1T-Nb2CS2 [P-3m1]
functional: DFT (LDA)
volume: 15.0 Å³/atom
experiment: volume 15.82 Å³/atom (diffraction)

BiSbSeTe$_2$ [Pm]
functional: PET-OMat-S+D3(BJ) (machine-learned potential)
volume: 31.1 Å³/atom

Al$_2$BN$_3$ [Cmc2$_1$]
functional: DFT (PBEsol)
volume: 8.7 Å³/atom

Y2SiGeO7 [Cm]
functional: MACE-MPA-0+D3(BJ) (machine-learned potential)
volume: 13.7 Å³/atom

In$_2$GaAlSb$_4$ [P1]
functional: DFT (PBEsol)
volume: 31.8 Å³/atom

InGa2As2Sb [P3m1]
functional: DFT (PBEsol)
volume: 26.6 Å³/atom

Ga3AlAs4 [P3m1]
functional: DFT (r2SCAN)
volume: 22.8 Å³/atom

zinc-blende SiGe [F-43m]
functional: MS2
volume: 21.4 Å³/atom

In$_2$GaAlN$_4$ [Pm]
functional: GFN1-xTB (tight binding)
volume: 14.7 Å³/atom

Sc2GaN3 [Cmc21]
functional: DFT (PBEsol)
volume: 12.4 Å³/atom

Na$_2$Au$_2$PbGe [Cm]
functional: DFT (PBE)
volume: 23.7 Å³/atom

fluorite-type CoSi$_2$ [Fm$\bar{3}$m]
functional: DFT (PBEsol)
volume: 12.5 Å³/atom
experiment: volume 12.87 Å³/atom (diffraction)

Ta$_2$AsP [Imm2]
functional: DFT (PBE)
volume: 16.7 Å³/atom

Co$_2$Ni$_2$AsP$_3$ [Pmm2]
functional: DFT (LDA)
volume: 12.0 Å³/atom

AgGaO$_2$ [P3m1]
functional: DFT (LDA)
volume: 12.7 Å³/atom
experiment: AgGaO2 (Pna21): volume 13.59 Å³/atom (293 K, diffraction)

Cs$_2$AgInBr$_5$Cl [I4mm]
functional: MACE-MPA-0 (machine-learned potential)
volume: 34.7 Å³/atom